First-principles data

Crystal  Space group  Case  Functional  Result  measured
ordered Mg0.5Zn0.5O  R-3m  -  HSE06@PBE  theoretical E_g (direct) 4.843 eV  Mg0.5Zn0.5O (alloy, P63mc): band gap = 4.5 eV (film)
C46H26Br6N8O12  P-1  at 2 GPa  HSE06+D3(BJ)  theoretical E_g (direct) 2.199 eV  -
PNO  Cc  -  AM05  theoretical E_g (direct) 5.388 eV  -
Ti4S2Te3Se3  Pm  -  DFT-r2SCAN  theoretical E_g (direct) 0.218 eV  -
potassium indium bismuth iodide (K2InBiI6)  R3  -  DFT-HSE06  theoretical E_g (direct) 1.883 eV; orientationally averaged effective hole mass (harmonic average) 0.254 m_0  -
C16H4F6P2Se2  P-1  at 1.5 GPa  HSE12  theoretical E_g (direct) 2.292 eV; orientationally averaged effective hole mass (harmonic average) 1.783 m_0  -
GeH2Br2  C2/m  -  DFT-HSE06  theoretical E_g (direct) 3.477 eV  -
HfBaAs2O8  P-3m1  on the lattice of BaHfP2O8  DD-RSH-CAM  theoretical E_g (direct) 8.383 eV; median of the optical transition energies 14.43 eV  -
CS2  Cmce  at 2 GPa  DD-r2SCANH  theoretical E_g (direct) 4.569 eV  -
Ag3NO3Se  R3c  +0.5% uniaxial strain along [1-100]  M06-SX  theoretical E_g (direct) 2.355 eV  -
gold chloride (AuCl3)  P2_1/c  +4.5% shear strain between [001] and [010]  HSE06+D3(BJ)  theoretical E_g (direct) 2.499 eV; median of the optical transition energies 5.992 eV  -
N  R-3c  -  HSE06+D3  theoretical E_g (direct) 9.570 eV  N2 (Pa-3): optical gap = 8.5 eV (film, 6 K, VUV absorption)